Ba2SmInSe5 (Cmc21): calculated and measured properties

### Volume
| source | value | notes |
|---|---|---|
| r2SCAN+D3 | 30.15 Å³/atom | calculated |
| revTPSS | 30.29 Å³/atom | calculated |
| r2SCAN+D4 | 30.41 Å³/atom | calculated |
| r2SCAN0 | 30.67 Å³/atom | calculated |
| HSE06 | 30.78 Å³/atom | calculated |
| BLYP | 33.51 Å³/atom | calculated |
| r2SCAN | 30.83 Å³/atom | calculated |
| PBE0 | 30.74 Å³/atom | calculated |
| LDA | 28.21 Å³/atom | calculated |
| BEEF-vdW | 31.84 Å³/atom | calculated |
| r2SCANh | 30.76 Å³/atom | calculated |
| PBE | 31.19 Å³/atom | calculated |
| PBEsol | 29.24 Å³/atom | calculated |
| optB88-vdW | 30.52 Å³/atom | calculated |
| expt. | 29.67 Å³/atom | 153 K, diffraction |